First-principles data

[DFT (LDA)] PdAu4Cu3Sn4 (C2/m), at 3 GPa: cell volume per atom = 17 Å³/atom
[PET-OMAD-S+D3(BJ) (machine-learned potential)] Sr2TiHfO6 (Amm2), +1% biaxial strain in the (001) plane: cell volume per atom = 13 Å³/atom
[DFT (LDA)] GeSiO4 (C2): cell volume per atom = 14 Å³/atom
[CHGNet 0.3.0 (machine-learned potential)] wurtzite AlAs: cell volume per atom = 24 Å³/atom; vs experiment: AlAs (F-43m): volume = 22.67 Å³/atom (diffraction)
[PW91] CsCl-type LaZn: cell volume per atom = 27 Å³/atom; vs experiment: volume = 26.37 Å³/atom (diffraction)
[MEAM (force field)] hexagonal MnFe3 (#187): cell volume per atom = 12 Å³/atom
[MACE-MPA-0 (machine-learned potential)] monoclinic Ga5As3Sb2 (#8), -1.2% equibiaxial strain in (001): cell volume per atom = 26 Å³/atom
[AM05] trigonal AuInSe2 (#156): cell volume per atom = 28 Å³/atom